Formula; Space group; System; Theory; Remark; Result; experiment
Zn2STe; P3m1; -2.25% biaxial strain in the (11-20) plane; r2SCAN; -; lowest zone-center optical phonon frequency (negative if imaginary) 49.46 cm⁻¹; -
MoTaS₂Se₂; P3m1; -; PBEsol; -; electronic DOS in a window of about ±0.4 eV centered on the Fermi energy 0.338 states/eV per atom; -
hexagonal InN; -; +1.5% (101̄0) biaxial strain, out-of-plane dimension fixed; PET-OMat-S (machine-learned potential); without LO-TO splitting; highest optical phonon frequency at Γ 508 cm⁻¹; InN (F-43m): highest zone-centre phonon 457 cm⁻¹ (film, Raman scattering)
CsBaSb₄; Pm; (100) plane strained biaxially by +0.5%; PBE; -; "electronic DOS in a window of about ±0.2 eV centered on the Fermi energy 0.306 states/eV per atom; strain energy E_s 0.227 meV per atom; ⟨σ_∥⟩ (tension positive) 0.165 GPa"; -
ZrMoSe₅; Pm; pressure: 2.5 GPa; PBE; doubtful: the cells may differ in a second way, such as a distortion that only some of them made, so their differences needn't come from the stated change; mean atomic volume 25.1 Å³ per atom; -
MgSiO₃; C2/m; -; PBE; doubtful: it includes the strain energy of another functional's geometry; heat of formation -2.52 eV atom⁻¹; MgSiO3 (enstatite, Pbca): formation enthalpy -1548.9 kJ/mol, or -3.2107 eV/atom (298 K)
TaNbP2; P-3m1; -; SevenNet-0 (machine-learned potential); without LO-TO splitting; highest optical phonon frequency at Γ 347 cm⁻¹; -
ordered Ge₀.₅Sn₀.₅I₂; -; atomically thin sheet, in-plane strain: -0.75%, biaxial; PBEsol+D3; -; EA 3.75 eV; -
Sb2AlGaO6; R-3; at 15 GPa; PET-OMAD-S (machine-learned potential); -; mean atomic volume 10.4 Å³ per atom; -
Pt4GeHf; P-6m2; -; PET-MAD-S 1.6 (machine-learned potential); -; bulk modulus B_0 180 GPa; -
InScAl₄N₆; P3m1; -; PET-MAD-S 1.6 (machine-learned potential); -; lowest zone-center optical phonon frequency (negative if imaginary) 68.90 cm⁻¹; -
Sr₂ScNbO₆; P4/mmm; -; MACE-MPA-0 (machine-learned potential); -; "G_H 84.19 GPa; isotropic Young's modulus in the Voigt–Reuss–Hill (VRH) scheme 212.1 GPa; single-crystal elastic constant C11 305.9 GPa; single-crystal elastic constant C12 74.45 GPa; single-crystal elastic constant C13 74.51 GPa; single-crystal elastic constant C33 268.0 GPa"; -
PtCoSi₂; Pmc2₁; -; PBE; -; heat of formation -0.64 eV atom⁻¹; -
ordered W₀.₅Mo₀.₅O₃; Amm2; pressure: 6 GPa; r2SCAN; doubtful; m_h* (harmonic average over directions) 1.558 m₀; -
NbSiC2; P3m1; -; PET-OMat-S (machine-learned potential); -; "single-crystal elastic constant C44 12.72 GPa; VRH Poisson's ratio 0.383"; -
Na2SnPbI6; P4/m; -; PBEsol; -; mean atomic volume 43.1 Å³ per atom; -